| crystal | space group | method | remark | result | expt. |
|---|---|---|---|---|---|
| GaLaSrO4 | I4mm | r²SCAN | - | ion-clamped dielectric constant 4.21; ionic dielectric constant ε_ion 22.4; n 2.05; refractive index anisotropy (Δn) 0.039; below-gap reflectance 0.119; electronic part of the polarisability (αel) 11.5 Å³ per formula unit | GaLaSrO4 (tetragonal, I4/mmm): electronic permittivity 4.54 (along a, infrared reflectance); GaLaSrO4 (alloy, I4/mmm): refractive index 2.0189 (in the basal plane, ellipsometry at 488 nm) |
| cubic double perovskite WMgSr2O6 | - | r²SCAN | has imaginary modes | ion-clamped dielectric constant 4.06; n 2.01; refractive index anisotropy (Δn) 0.000; below-gap reflectance 0.113; electronic part of the polarisability (αel) 14.9 Å³ per formula unit; ωLO,max 785 cm^-1 | - |
| tetragonal WCaO4 | - | r²SCAN | - | ion-clamped dielectric constant 3.61; ionic dielectric constant ε_ion 6.73; n 1.90; refractive index anisotropy (Δn) 0.011; below-gap reflectance 0.096; electronic part of the polarisability (αel) 8.65 Å³ per formula unit | electronic permittivity 3.5 (single crystal, along c), refractive index 1.918 (scheelite, at 589 nm), size of the birefringence 0.016 (scheelite, at 589 nm, natural) |
| IrPS | P2_13 | r²SCAN | - | ion-clamped dielectric constant 13.0; ionic dielectric constant ε_ion 2.60; n 3.61; refractive index anisotropy (Δn) 0.000; below-gap reflectance 0.320; electronic part of the polarisability (αel) 8.69 Å³ per formula unit | - |